LiTi3CN3 (Pm-3m, #221) | DFT-r2SCAN | bulk modulus 258 GPa
Cs2CoO3 (Cmcm) | DFT-HSE06 | largest atomic moment 2.96 μB | magnetisation 0.00 T | lead of parallel spins over the best other order -234 meV per magnetic atom
NaMgAlIrO6 (P312, #149) | r²SCAN+rVV10 | energy of formation -1.94 eV/atom
RbTlI4 (Pnna, #52) | DFT-HSE06 | net moment 0.00 μB/atom
La2SiO4 (P-1, #2) | DFT-r2SCAN | volume 16.3 Å³/atom
Pb2TiO6 (Pca21, #29), NM calculation | r²SCAN+rVV10 | density 8.46 g/cm³ | cohesive energy 4.93 eV/atom
Be3N2 (R-3c) | an optimally tuned hybrid | theoretical band gap 6.21 eV; vs observed: Be3N2 (Ia-3): band gap 3.8 eV (film, ellipsometry)
Ag2Zn2O5 (Pna21, #33) | DFT-r2SCAN | density 6.75 g/cm³ | energy above competing phases 89 meV/atom | cohesive energy 3.25 eV/atom